| Crystal | Space group | System | Theory | Remark | Result | measured |
|---|---|---|---|---|---|---|
| La2PTe | R-3m | - | LDA | - | D(E) averaged from about 0.2 eV below to about 0.2 eV above E_F 0.385 states/eV per atom; average Fermi velocity 6.020 10⁵ m/s | - |
| trigonal Al9Mo2Ru | No. 149 | - | r²SCAN | - | V/N 14.9 Å³/atom | - |
| orthorhombic CuIr3 | No. 65 | - | rev-vdW-DF2 | - | V/N 13.9 Å³/atom | - |
| tetragonal Ge2PdZr | No. 129 | - | HSE06 | doubtful | D(E) averaged from about 0.2 eV below to about 0.2 eV above E_F 0.376 states/eV per atom | - |
| tetragonal Ge2HgMgP4 | No. 82 | - | HSE06 | - | formation energy from the elements -0.21 eV atom⁻¹ | - |
| cubic Cs3IO | No. 221 | - | LDA | - | calculated E_g 0.45 eV | - |
| alpha-GeSe | Pnma | - | BEEF-vdW | without LO-TO splitting | top zone-centre optical mode 222 cm-1 | GeSe (gamma, hexagonal layered, P63mc): highest zone-centre phonon 269 cm⁻¹ (Raman spectroscopy) |
| tetragonal AlBaGa2Zn | No. 119 | uniaxial strain ∥ [001]: +1% | PET-MAD-S 1.6 (machine-learned potential) | - | V/N 22.3 Å³/atom | - |
| In6NP4As | P3m1 | at 0.5 GPa | PET-OMat-S (machine-learned potential) | without LO-TO splitting | top zone-centre optical mode 475 cm-1 | - |
| MgCa2F6 | P-31m | - | HSE06+BSE | - | E_B of the lowest-lying direct exciton 1.365 eV; spectral position of the lowest-energy bright exciton 7.683 eV; 589 nm refractive index with excitonic contributions included 1.478 | - |
| monoclinic AlAsIn2Sb4 | No. 6 | - | r²SCAN | - | V/N 33.1 Å³/atom | - |
| orthorhombic PtTa | No. 63 | - | LDA | - | D(E) averaged from about 0.2 eV below to about 0.2 eV above E_F 0.853 states/eV per atom; average Fermi velocity 3.476 10⁵ m/s | - |
| hexagonal titanium orthosilicate | No. 186 | - | HSE06 | - | calculated min. direct gap 5.826 eV | - |
| SiP | C2/m | +1.5% uniaxial strain along [010] | HSE06+D3(BJ) | - | wavenumber of the lowest-lying optical phonon at the Brillouin zone centre (negative if imaginary) 101.2 cm-1 | - |
| monoclinic CrFeMn2Sc2 | No. 12 | - | MACE-MPA-0 (machine-learned potential) | - | V/N 14.5 Å³/atom | - |
| L10 IrNb | - | uniaxial strain ∥ [100]: -1.5% | PBEsol | - | D(E) averaged from about 0.2 eV below to about 0.2 eV above E_F 0.828 states/eV per atom; average Fermi velocity 6.195 10⁵ m/s; energy relative to the unstrained structure 4.794 meV atom⁻¹; uniaxial stress (+ tensile, − compressive) -6.031 GPa | - |